When Mo2AsP (Imm2) is calculated with r2SCAN, the D(E) averaged from about 0.2 eV below to about 0.2 eV above E_F is 0.628 states/eV per atom, the average electron speed at the Fermi level is 3.676 10⁵ m/s, the polarization-averaged intraband plasma energy is 4.150 eV and the bulk resistivity × MFP, directional mean is 12.16 10⁻¹⁶ Ω m².
We ran HISS+SOC on Ca2Si3O8 (C2/m) (on the lattice of Ca2Ge3O8) and found that its calculated E_g (direct) is 6.918 eV.
We ran r2SCAN+rVV10 on Li4SrSb2 (R-3m) and found that its E_f is -0.91 eV/atom.
We ran r2SCAN on NbNi4 (I4/m) and found that its volume is 11.8 Å³ per atom.
We ran PBEsol on GaAl3N2P2 (P3m1) (+1.5% biaxial strain in the (0001) plane) and found that its volume is 15.6 Å³ per atom.
When TiS2 (P63mc) (+2.4% biaxial strain in the (0001) plane) is calculated with r2SCAN+D3(BJ), the a is 3.486 Å, the unit-cell parameter c is 11.47 Å, the mass density is 3.081 g/cm³, the avg. NN distance r_NN is 2.435 Å, the shortest S–X distance (X in the first shell) is 2.433 Å and the maximum first-shell bond length around sulfur is 2.437 Å. When unstrained TiS2 (P-3m1) is measured, the density is 3.28 g/cm³.
When Mn2Nb5 (R-3m) is calculated with PBEsol, the D(E) averaged from about 0.2 eV below to about 0.2 eV above E_F is 0.792 states/eV per atom, the Voigt–Reuss–Hill shear modulus is 67.21 GPa, the Hill-averaged Young's modulus is 181.8 GPa, the C11 is 286.6 GPa, the C12 is 146.9 GPa and the C13 is 172.1 GPa.
We ran PBEsol on BeHg2ZnTe4 (R3m) and found that its lowest optical-branch frequency at the BZ center (negative for an imaginary mode) is 17.98 1/cm.
We ran MACE-MPA-0 (machine-learned potential) on B5N2As2Sb (R3m) (remark: without LO-TO splitting) and found that its maximum zone-center phonon frequency (no LO-TO splitting) is 932 1/cm.
We ran HSE06 on LaY4Cd (P4/mmm) (remark: without LO-TO splitting) and found that its maximum zone-center phonon frequency (no LO-TO splitting) is 124 1/cm.
When CaCuGe (P63/mmc) is calculated with PBEsol, the ρ_0 × λ (∥ c) is 7.766 10⁻¹⁶ Ω m².
We ran LDA on SrMgBiH (P4/nmm) (remark: doubtful: it includes the strain energy of another functional's geometry) and found that its E_f is -0.68 eV/atom.
We ran GFN1-xTB (tight binding) on In4NP2As (Pmm2) and found that its volume is 24.1 Å³ per atom.
When InAlTe2 (Cm) is calculated with HSE06, the calculated band gap E_g is 1.01 eV.
When Ag3O (P-31m) is calculated with PBEsol, the volume is 14.8 Å³ per atom. Experimentally, Ag3O (P-31m) has a volume of 15.16 Å³/atom (diffraction).
When Hf6ZrTiPd4 (I4mm) is calculated with HSE03, the volume is 19.1 Å³ per atom.